Calculated properties

Calculations on orthorhombic Mg$_{8}$SeTe$_{7}$ (space group Fmm2) with HSE06 yield a lattice constant a of 9.041 Å, a lattice constant b of 18.09 Å, a lattice constant c of 12.77 Å, a density of 3.710 g/cm³, a mean distance to the nearest neighbour of 2.729 Å and a shortest distance from Se to its first shell of neighbours of 2.604 Å.
With PBEsol, we obtain for orthorhombic BaSr$_{2}$FeO$_{5}$ (space group Immm) (FM spin arrangement) a lattice constant a of 3.806 Å, a lattice constant b of 5.841 Å, a lattice constant c of 11.49 Å, a density of 5.829 g/cm³ and a mean distance to the nearest neighbour of 2.141 Å.
With r2SCAN, we obtain for orthorhombic Zr$_{2}$B$_{3}$ (space group Cmcm) (-1% [001] uniaxial strain) a lattice constant a of 3.547 Å, a lattice constant b of 20.45 Å, a lattice constant c of 3.166 Å, a density of 6.214 g/cm³, a mean distance to the nearest neighbour of 2.117 Å and a shortest distance from B to its first shell of neighbours of 1.829 Å.
Calculations on monoclinic TaNb$_{10}$ (space group C2/m) (+1% equibiaxial strain in (001)) with r2SCAN yield a lattice constant a of 16.98 Å, a lattice constant b of 3.329 Å, a lattice constant c of 7.250 Å, a density of 9.274 g/cm³, a mean distance to the nearest neighbour of 2.827 Å and a shortest distance from Nb to its first shell of neighbours of 2.818 Å.
Calculations on ScBi (space group Pm-3m) with r2SCAN yield a lattice constant a of 3.715 Å, a density of 8.226 g/cm³ and a mean distance to the nearest neighbour of 3.217 Å.
With HSE06+D3, we obtain for trigonal In$_{2}$Al$_{2}$STe$_{3}$ (space group P3m1) (+1% equibiaxial strain in (0001)) a lattice constant a of 4.126 Å, a lattice constant c of 17.38 Å, a density of 4.528 g/cm³, a mean distance to the nearest neighbour of 2.654 Å, a shortest distance from S to its first shell of neighbours of 2.585 Å and a longest distance from S to its first shell of neighbours of 2.585 Å.
With r2SCAN, we obtain for rhombohedral Zn$_{4}$Hg$_{3}$Se$_{3}$Te$_{4}$ (space group R3m) (-2% equibiaxial strain in (0001)) a lattice constant a of 4.231 Å, a lattice constant c of 76.20 Å, a density of 6.790 g/cm³, a mean distance to the nearest neighbour of 2.598 Å, a shortest distance from Se to its first shell of neighbours of 2.457 Å and a longest distance from Se to its first shell of neighbours of 2.636 Å.
With HSE06, we obtain for ordered inverse spinel Mg$_{2}$TiO$_{4}$ a lattice constant a of 5.969 Å, a lattice constant c of 8.389 Å, a density of 3.566 g/cm³ and a mean distance to the nearest neighbour of 1.945 Å. In experiments on it, a = 5.975, c = 8.414 Å (powder diffraction) and the density is 3.52 g/cm³ (tetragonal).